Calculated properties

r2SCAN meta-GGA gives Ge incorporated on the P sublattice (Ge_P) (site 4 of 6) in ordered Ga0.125Al0.875P (Pm) (substituted fraction x = 1/16) a cell length a of 6.402 Å, a unit cell dimension b of 7.714 Å, a unit-cell parameter c of 6.715 Å, an average distance from the dopant site to its 4 nearest neighbors of 2.439 Å and a ΔV/V (per-atom volumes) of 0.943 %. rVV10 predicts that a neutral N monovacancy (V_N) (next to 2 Ge and 1 Sn) in ordered Sn1.5Ge1.5N4 (P-6) (28-atom supercell, referenced to the pure elements) (remark: doubtful: it includes the strain energy of another functional's geometry) has a formation energy E_f of 1.3 eV. r²SCAN+D3(BJ) gives the Al3PAs2 (11-20) surface (P3m1) (9.9 Å thick) an electron affinity χ of 4.6 eV. PET-OMat-S (machine-learned potential) predicts that Mn5Pt3Ni4 (Pm) (remark: not the ground state) has an enthalpy of formation of -0.2 eV/atom. MACE-MPA-0 (machine-learned potential) predicts that ordered Ba0.5Sr0.5ZnOS (Amm2) has an average volume per atom of 19 Å³/atom. PW91 predicts that the Ga2CO (11-20) surface (P3m1) (5.0 Å thick) (remark: doubtful) has an E_vac − E_F of 4.9 eV. GGA-PBEsol gives Zn incorporated on the Hg sublattice (Zn_Hg) in LiAc4HgGe2 (R-3m) (substituted fraction x = 1/4) a density of electronic states g(E) within roughly 0.4 eV on either side of the Fermi level of 0.829 states/eV per atom. GGA-PBE gives the ordered Ga0.8Al0.2As0.8Sb0.2 (100) surface (Imm2) (8.3 Å thick) an average nearest-neighbour interatomic distance of 2.493 Å, a film thickness measured between the outermost atomic centers of 6.921 Å and a minimum interatomic distance of 2.447 Å. GGA-PBEsol gives the OsCoSb4 (110) surface (P2/m) (5.6 Å thick) a density of electronic states g(E) within roughly 0.2 eV on either side of the Fermi level of 0.369 states/eV per atom. AM05 gives BaSr3Sn4O12 (Pmm2) (remark: doubtful: it includes the strain energy of another functional's geometry) an enthalpy of formation of -2.2 eV/atom. MACE-MPA-0 (machine-learned potential) gives Ti6BSi2 (P-62m) an average volume per atom of 15 Å³/atom. Experiment gives Ti6BSi2 (P-62m) a volume of 14.86 Å³/atom (diffraction). PBEsol0 gives As incorporated on the O sublattice (As_O) (next to 2 Ti) in Ti3SiO8 (P-4m2) (substituted fraction x = 1/16) (remark: doubtful) a theoretical largest energy gap near the Fermi level of 2.072 eV. DFT-LDA predicts that the InSb (010) surface (Pmmn) (6.1 Å thick) (remark: doubtful) has a surface energy of 0.4 J/m². MACE-MPA-0 (machine-learned potential) predicts that the (010) surface of Ti2SiGe (C2/m) (7.3 Å film) (remark: doubtful) has a surface energy of 1.7 J/m². PBE+D3(BJ) gives a neutral Zr monovacancy (V_Zr) in ZrSnTe4 (P3m1) (24-atom simulation cell) a density of electronic states g(E) within roughly 0.4 eV on either side of the Fermi level of 0.449 states/eV per atom. GGA-PBEsol gives neutral antisite Mg on the Ge sublattice (Mg_Ge) in ordered MgGe0.5Si0.5O3 (R3) (40-atom supercell, referenced to the pure elements) a formation energy E_f of 2.7 eV.